Simulation summary

formula  symmetry  case  functional  remark  result  lab value
ZrTaCN  P4/mmm  -  LAK  -  density of states within about 0.4 eV of the Fermi level 0.307 states/eV per atom  -
SnNi3  Pmmn  -  PET-OMat-S (machine-learned potential)  -  formation energy -0.17 eV per atom  SnNi3 (LT, P63/mmc): formation enthalpy -99.6 kJ/mol (298 K, nominal composition Ni0.74Sn0.26, tin solution calorimetry)
InSn  P3m1  4 + 4 superlattice  r2SCAN meta-GGA  -  density 7.220 g/cm³; mean distance to the nearest neighbour 3.313 Å; lattice constant a 3.396 Å; lattice constant c 21.51 Å; mean distance from In to its 12 nearest neighbours 3.354 Å; mean distance from Sn to its 12 nearest neighbours 3.370 Å  -
Al<sub>2</sub>SeS  -  sheet, two layers, turned 180°, Se over S  r2SCAN+D4  -  electron affinity 4.01 eV  -
GeSe  -  sheet, two layers, parallel, Ge over Ge  PBE+SOC  doubtful  ionization potential 5.46 eV  -
V  #229  -  DFT (PBEsol)  -  volume 12.9 Å³ per atom  volume 13.78 Å³/atom (diffraction)
TaS<sub>2</sub>  -  sheet  r2SCAN meta-GGA  -  work function 5.11 eV  -
NbWAlC  P63mc  -  DFT (PBEsol)  -  density of states within about 0.4 eV of the Fermi level 0.418 states/eV per atom  -
InSbSe<sub>2</sub>Te  -  sheet, two layers, parallel, Te over a deeper Se  RPBE+D3  doubtful  electron affinity 5.45 eV  -
CoI<sub>2</sub>  -  sheet  DFT-LDA  -  work function 4.76 eV  -
PdPtGeSi  #26  1 + 1 superlattice  MACE-MPA-0 (machine-learned potential)  -  shear modulus (Hill average) 51.49 GPa; Young's modulus (Hill average) 138.2 GPa; highest zone-centre vibration of the computed cell 331.1 cm⁻¹; Poisson's ratio (Hill average) 0.342; longitudinal speed of sound in a polycrystal 4.500 km/s; transverse speed of sound in a polycrystal 2.206 km/s  -
TiVSi<sub>2</sub>  #71  -  revTPSS  -  density of states within about 0.4 eV of the Fermi level 0.627 states/eV per atom  -
Ti<sub>4</sub>CN<sub>3</sub>  #65  -  revTPSS  doubtful: it includes the strain energy of another functional's geometry  formation energy -1.64 eV per atom  -
NiPdAgSn  #129  1 + 1 superlattice  DFT (PBE)  -  theoretical band gap 0.00 eV  -
Cd<sub>4</sub>S<sub>2</sub>TeSe  #115  1 + 1 superlattice  PBE+D3(BJ)  -  mean electron effective mass 0.08 electron masses  -
Ga<sub>3</sub>SbAs<sub>2</sub>  #156  -  PBE0  -  theoretical band gap 0.49 eV  -